Calculated properties

PuSb (space group P4/mmm) was studied in GGA-PBEsol, where its wavenumber of the lowest-lying optical phonon at the Brillouin zone centre (negative if imaginary) equals 99.03 1/cm. WPd₈ (space group I4/mmm, #139) was studied in r²SCAN, where its mass density equals 12.85 g/cm^3, its average nearest-neighbour interatomic distance equals 2.689 Å, its lattice parameter a equals 8.259 Å, its unit-cell parameter c equals 3.922 Å and its mean bond length between the Pd site and its 12 nearest neighbours equals 2.766 Å. Within r²SCAN, Ag₂ScAlO₄ (space group R3̄m, #166) is found to have a V/N of 12.4 Å³/atom. Within rev-vdW-DF2, Nb6MoPd (space group Cmmm) (remark: doubtful: it includes the strain energy of another functional's geometry) is found to have an energy per atom referenced to the I4/mmm atomic arrangement of -28.09 meV atom⁻¹. MgNiAg4Si2S8 (space group Amm2) was studied in GGA-PBEsol, where its formation energy per atom equals -0.48 eV per atom. Within MEAM (force field), Mn5FeCo4 (space group P4/mmm) is found to have a bulk modulus B of 172 GPa. Within LDA, Ti₃NbCN₃ (space group Amm2, #38) (remark: doubtful: it includes the strain energy of another functional's geometry) is found to have a formation energy per atom of -1.68 eV per atom. Within LDA, B82 Ni₂In is found to have a DOS within ~0.2 eV of EF of 0.697 states/eV per atom. Within r²SCAN, Ba₂BiTaO₆ (space group R3̄, #148) (remark: doubtful: the cell's symmetry or starting geometry may have kept it from a lower structure) is found to have a calculated band gap of 2.90 eV. In the lab, Ba2BiTaO6 (R-3) shows a band gap of 3.2 eV (film, 40 nm, optical absorption). Sm2CrMoO8 (space group I-4m2) (+4.5% uniaxial strain along [001], other dimensions held) was studied in MACE-MPA-0 (machine-learned potential), where its strain energy Es equals 22.65 meV atom⁻¹ and its σ_uniaxial (tensile > 0) equals 9.536 GPa. Within HSE, Ag3TiF7 (space group Cm) is found to have a calculated smallest direct gap of 3.205 eV. Within B3LYP, MnZnSc₄Se₈ (space group F4̄3m, #216) is found to have a maximum site-projected spin moment of 4.401 μB. SiC (space group P4122) was studied in B1WC, where its V/N equals 10.9 Å³/atom. As measured, SiC (R3m) has a volume of 10.35 Å³/atom (diffraction). Within r²SCAN, Cs2InCl5 (space group P4/mmm) (remark: doubtful) is found to have a direction-averaged hole mass mh (harmonic mean) of 1.778 m_0. Within GGA-PBEsol, Mn₂Ga₂AlIn (space group Pmm2, #25) (Pmm2-type order, 0% pairs of dissimilar atoms) is found to have a V/N of 16.6 Å³/atom. Within r²SCAN, SrGeSe2 (space group Pmc21) (on the lattice of SrSnSe2) is found to have an electron effective mass m* of 0.51 m_0. Within r2SCAN+rVV10, SrGe2Te3 (space group P-3m1) is found to have a direction-averaged hole mass mh (harmonic mean) of 0.352 m_0. Within PET-OMat-S (machine-learned potential), HgTiPt6 (space group P4/mmm) is found to have a C44 of 70.01 GPa, a Voigt-Reuss-Hill Poisson ratio ν_VRH of 0.359, a longitudinal sound velocity vl (polycrystalline) of 3.907 km/s, a S-wave velocity of the polycrystalline material of 1.835 km/s and a θD^el of 243.7 K. Within PBEsol+DMFT, Fe₉Se₈ (space group Fm3̄m, #225) is found to have a maximum dynamically screened moment of a d shell in the paramagnetic state of 1.809 μB, a largest instantaneous d-shell magnetic moment of 2.358 μB and a mass enhancement m*/m of 4.562. Within MACE-MPA-0 (machine-learned potential), MnCu₄S₅ (space group I4̄, #82) is found to have a V/N of 18.0 Å³/atom. Within HSE, LiVSe₂ (space group R3m, #160) (biaxially strained by -0.75% in the (0001) plane) is found to have a relative change in the (0001) interplanar spacing of 0.387 %. FeCo₂InN (space group P4/mmm, #123) was studied in r²SCAN (remark: doubtful), where its Hill-averaged shear modulus GH equals 93.66 GPa, its aggregate Young's modulus Y (VRH) equals 243.3 GPa, its C11 equals 324.6 GPa, its C12 equals 146.1 GPa, its C13 equals 119.7 GPa and its C33 equals 398.2 GPa. Within HSE, LaBiO₂ (space group R3̄m, #166) (remark: doubtful: it includes the strain energy of another functional's geometry) is found to have a formation energy per atom of -2.36 eV per atom. CO2-III (space group Cmce) (+2.4% uniaxial strain along [100]) was studied in r2SCAN+D3(BJ), where its V/N equals 13.8 Å³/atom. Experimentally, unstrained CO2 (Pa-3) has a volume of 14.82 Å³/atom (150 K, diffraction).